{"formula": "CuHg2BSe2S2", "sg": "P1", "xc": "r2SCAN", "average volume per atom [Å^3/atom]": 21}
{"formula": "Nb4Ru5Zn", "sg": "P4/mmm", "xc": "PBEsol", "average volume per atom [Å^3/atom]": 15}
{"formula": "IrNiCuAg4", "sg": "Cm", "xc": "MACE-MPA-0 (machine-learned potential)", "average volume per atom [Å^3/atom]": 15}
{"formula": "ordered In0.5Al0.5P0.25As0.75", "sg": "P-4m2", "xc": "PBEsol", "average volume per atom [Å^3/atom]": 25}
{"formula": "MnNiV2O7", "sg": "C2", "xc": "HSE06", "remark": "not the ground state; doubtful: it relaxed to a cell whose proportions differ from the given one's by over 8%", "average volume per atom [Å^3/atom]": 12}
{"formula": "GdCoPb2Si", "sg": "Fmm2", "xc": "PET-OMat-S (machine-learned potential)", "average volume per atom [Å^3/atom]": 23}
{"formula": "TaRuRh2", "sg": "Cmcm", "xc": "PBEsol", "average volume per atom [Å^3/atom]": 14}
{"formula": "TaTiCo6", "sg": "Cmmm", "xc": "PET-OMat-S (machine-learned potential)", "average volume per atom [Å^3/atom]": 12}
{"formula": "MgTe", "sg": "Fm-3m", "xc": "r2SCAN+rVV10", "average volume per atom [Å^3/atom]": 26, "experimental value": "MgTe (P63mc): volume = 33.00 Å³/atom (diffraction)"}
{"formula": "ordered Cd0.5Hg0.5S", "sg": "P3m1", "xc": "PBEsol", "average volume per atom [Å^3/atom]": 25}
{"formula": "Ba4RhAu", "sg": "P4/mmm", "xc": "PBEsol", "average volume per atom [Å^3/atom]": 37}
{"formula": "TiCo2Ga3", "sg": "Cmcm", "xc": "r2SCAN", "average volume per atom [Å^3/atom]": 14}
{"formula": "RbZnAuTe2", "sg": "Cmme", "xc": "PBEsol", "average volume per atom [Å^3/atom]": 32}
{"formula": "VNi5", "sg": "Cmmm", "xc": "PET-OMat-S (machine-learned potential)", "average volume per atom [Å^3/atom]": 11}
{"formula": "TaSn3S2Se6", "sg": "P2/m", "xc": "r2SCAN+D3(BJ)+SOC", "average volume per atom [Å^3/atom]": 25}
{"formula": "Ti2Ru", "sg": "I4/mmm", "xc": "PET-OMat-S (machine-learned potential)", "average volume per atom [Å^3/atom]": 15}
{"formula": "V5Pd", "sg": "C2/m", "xc": "r2SCAN", "average volume per atom [Å^3/atom]": 13}
{"formula": "MgLa3Al2", "sg": "P4/mmm", "xc": "PBEsol", "average volume per atom [Å^3/atom]": 27}
{"formula": "Ru2PtAl3", "sg": "Cmmm", "xc": "PBEsol", "average volume per atom [Å^3/atom]": 13}
{"formula": "NbMoGe4", "sg": "C2/m", "xc": "PET-MAD-S 1.6 (machine-learned potential)", "average volume per atom [Å^3/atom]": 16}
{"formula": "Mg5HgO6", "sg": "C2/m", "xc": "rev-vdW-DF2", "average volume per atom [Å^3/atom]": 10}
{"formula": "Mg4Ag3Al", "sg": "P4/mmm", "xc": "r2SCAN", "average volume per atom [Å^3/atom]": 18}
{"formula": "AgAl7", "sg": "R-3m", "xc": "r2SCAN+D3(BJ)-ATM", "average volume per atom [Å^3/atom]": 16}
{"formula": "ordered Cd0.625Hg0.375O", "sg": "P1", "xc": "rev-vdW-DF2", "average volume per atom [Å^3/atom]": 14}